Computed values

formula; symmetry; system; theory; cell volume per atom [Å3/atom]; expt.
LiNb3O8; P21/c; -; HSE; 11.4; volume = 11.40 Å³/atom (diffraction)
Ac2AsTe; Pmmn, orthorhombic; -; r2SCAN+rVV10; 35.1; -
BiThTe; P4/nmm, tetragonal; -; r²SCAN; 31.6; -
Pd8Ge3; P-3, trigonal; -; r²SCAN; 15.0; -
Ce2FeIr3; R-3m, rhombohedral; -; r²SCAN; 17.9; -
Ac2HgS4; I-42d; -; r²SCAN; 31.4; -
AcSBr; P21/c, monoclinic; -; r2SCAN+rVV10; 32.9; -
Ca8InCr7F40; P-1, triclinic; -; r2SCAN+U; 14.4; -
YMoON; Pnma, orthorhombic; no spin; r²SCAN; 12.1; -
Pb15Zr16GeO48; Imm2; -; HSE; 14.5; -
LiAg3In; P21/m, monoclinic; -; r²SCAN; 17.6; -
Zr4NiP; P4/nbm, tetragonal; -; r²SCAN; 18.6; -
Mg23Al30; R-3, rhombohedral; -; r²SCAN; 18.9; -
Bi16FeSn15O56; P-1, triclinic; -; r²SCAN; 13.7; -
Cs15RbTa8I48; F-43m; -; r2SCAN+rVV10; 41.9; -
ZnBe3Si4N8; P1, triclinic; no spin; r²SCAN; 8.8; -